Compound  Symmetry  System  observed  Method  Remark  V/N [Å^3/atom]
6H-silicon carbide  -  (112̄0) biaxial strain, ε = -1.2%  unstrained SiC (6-layer polytype, P63mc): volume 10.36 Å³/atom (diffraction)  EDIP (force field)  -  10
Fe5Co4Pd  P4/mmm  -  -  SevenNet-0 (machine-learned potential)  doubtful: it relaxed to a cell whose proportions differ from the given one's by over 8%  12
AlC₄SiTi₆  P6̄m2, No. 187  uniaxially strained by +1% along [11̄00]  -  PET-OMat-S (machine-learned potential)  -  13
sodium bismuth sulfide  P6̄m2, No. 187  -  -  DFT-PBEsol  -  29
Mo₂SSe₂Te  P3m1, No. 156  -  -  DFT (LDA)  -  20
PbSSnTe  P4/mmm, No. 123  under 2 GPa  -  PW91  -  29
AlAs₃Ga₂  P3m1, No. 156  (0001) biaxial strain, ε = -1.5%  -  DFT-PBEsol  -  22
HfVW  Imma, No. 74  -  -  DFT (LDA)  -  16
zinc metastannate  R32, No. 155  -  -  MACE-MPA-0 (machine-learned potential)  -  12
HfTi5C2N2  C2  -  -  DFT-r2SCAN  -  12
CaCuMgS₃  P6̄2m, No. 189  -  -  DFT-PBEsol  -  20
silver orthovanadate  P1̄, No. 2  -  Ag3VO4 (C2/c): volume 14.58 Å³/atom (100 K, diffraction)  DFT-r2SCAN  -  14
Ag₂CuSn  Pm, No. 6  -  -  DFT-r2SCAN  -  17
CrPb₂Se₂Te  P3m1, No. 156  -  -  MACE-MPA-0 (machine-learned potential)  doubtful: it relaxed to a cell whose proportions differ from the given one's by over 8%  27
Al₃GaSe₄  I422, No. 97  under 3 GPa  -  revPBE  -  22
hcp copper  -  (0001) biaxial strain, ε = +1%  unstrained Cu (Fm-3m): volume 11.58 Å³/atom (diffraction)  DFT (LDA)  -  11